orthorhombic Ni5 Sc6(001) [Immm], no spin | r²SCAN | surface formation energy: 1.28 J/m^2
SrBiMnFeO6 [R3] | r2SCAN+U | largest atom-resolved magnetic moment: 3.93 Bohr magnetons | saturation magnetisation μ_0M_s: 0.80 T | E(lowest non-FM order) − E(FM): 7 meV per magnetic atom
monoclinic Ag2 Cu1 O4 Ru1 [P2/m] | r2SCAN+U | r2SCAN+U BTE phonon MFP at 50% thermal conductivity accumulation at 300 K: 10.7 nm | four-phonon contribution to the total scattering rate of heat-carrying phonons at 300 K (BTE, r2SCAN+U): 16.0 %
tetragonal Bi4 Hf1 Ti4(120) [I4/m] | r²SCAN | surface formation energy: 0.57 J/m^2
VFe6Ge [P4/mmm], (112) surface | r²SCAN | surface formation energy: 2.15 J/m^2
Li4PbMnO6 [C2] | Boltzmann equation in r2SCAN+U (remark: without scattering by spins) | r2SCAN+U anisotropy ratio (max/min) of the lattice thermal conductivity at 300 K: 1.4 | smallest principal value of the r2SCAN+U lattice thermal conductivity tensor at 300 K: 2.16 W/m·K | directionally averaged κ_L at 300 K (BTE, r2SCAN+U): 2.52 W/m·K
MgHgTe2 [I-42d], temperature: 300 | Boltzmann equation in PBEsol | average phonon thermal conductivity at 300 K from Boltzmann transport with the PBEsol functional: 0.90 W/m·K | lowest directional κ_L at 300 K from the PBEsol phonon Boltzmann transport equation: 0.90 W/m·K | lattice thermal conductivity anisotropy κ_max/κ_min at 300 K (PBEsol, BTE): 1.01 | average fractional linewidth Γ/ω at T = 300 K from the phonon BTE with PBEsol force constants: 4.03 % | coherence fraction κ_C/κ_L at 300 K (PBEsol, BTE): 8.75 %
rhombohedral Hg1 S5 Zn4 [R3m] | strained cells' levels (r2SCAN, without spin-orbit coupling) | hole deformation potential: 2.8 eV
tetragonal Ge2 O7 Sr3 [I4/mmm], temperature: 300 | r²SCAN | largest eigenvalue of κ_lat (r2SCAN, phonon BTE, T = 300 K): 9.11 W/m·K | isotope-pure κ_ph at T = 300 K, averaged over directions (BTE, r2SCAN): 7.84 W/m·K | four-phonon scattering fraction for heat-carrying modes at 300 K from the Boltzmann transport equation with r2SCAN: 5.9 % | mean free path above which phonons carry half of the heat at 300 K (Boltzmann transport, r²SCAN): 31.4 nm | κ_lat along the a axis at 300 K from the phonon Boltzmann equation in r2SCAN: 9.11 W/m·K | κ_lat,b (300 K, BTE, r2SCAN): 9.11 W/m·K
orthorhombic O4 Sn1 V1(021) [Cmmm] | r²SCAN | surface formation energy: 0.75 J/m^2
monoclinic Mg1 Ni1 Si2 [P2_1/m] | r²SCAN | electrical resistivity of a square nanowire 8 nm wide at 300 K (r2SCAN, with any SOC correction): 18.3 μΩ-cm | τ_Drude (300 K, r2SCAN, SOC-corrected where applicable): 13.1 fs | phonon-limited resistivity at 77 K from the Ziman formula (r2SCAN, including any spin-orbit correction): 1.53 μΩ-cm | ω_p (r2SCAN + SOC correction, if any): 5.45 eV | temperature coefficient of the phonon-limited resistivity at 300 K (r2SCAN, with any spin-orbit correction): 0.392 % per K | ratio of worst-direction to best-direction resistivity in r2SCAN, after any SOC correction: 4.48
orthorhombic Au1 Li6 [Cmcm] | r²SCAN | cell volume per atom: 18.6 Å³ per atom
L21 Ni2ZrIn | r²SCAN | cell volume per atom: 15.4 Å³ per atom
Rh2Ag [P-3m1] | r²SCAN | formation energy from the elements: 0.16 eV per atom
Ge | Boltzmann equation in r2SCAN | lattice thermal conductivity anisotropy ratio κ_max/κ_min at 300 K (BTE, r2SCAN): 1.00 | minimum over directions of the lattice thermal conductivity κ_l at 300 K from r2SCAN Boltzmann transport: 62.39 W/m·K | mean fractional phonon linewidth ⟨Γ/ω⟩ at T = 300 K from r²SCAN: 0.4 % | directionally averaged lattice thermal conductivity κ_L at 300 K from the r2SCAN phonon BTE: 62.39 W/m·K [experiment: thermal conductivity = 59.8 W/(m K) (300 K)]
orthorhombic Mg1 O4 Zn3 [Pmn2_1], temperature: 300 | r²SCAN | largest eigenvalue of κ_lat (r2SCAN, phonon BTE, T = 300 K): 30.35 W/m·K | isotope-pure κ_ph at T = 300 K, averaged over directions (BTE, r2SCAN): 29.16 W/m·K | four-phonon scattering fraction for heat-carrying modes at 300 K from the Boltzmann transport equation with r2SCAN: 7.8 % | mean free path above which phonons carry half of the heat at 300 K (Boltzmann transport, r²SCAN): 133.0 nm | κ_lat along the a axis at 300 K from the phonon Boltzmann equation in r2SCAN: 26.08 W/m·K | κ_lat,b (300 K, BTE, r2SCAN): 25.27 W/m·K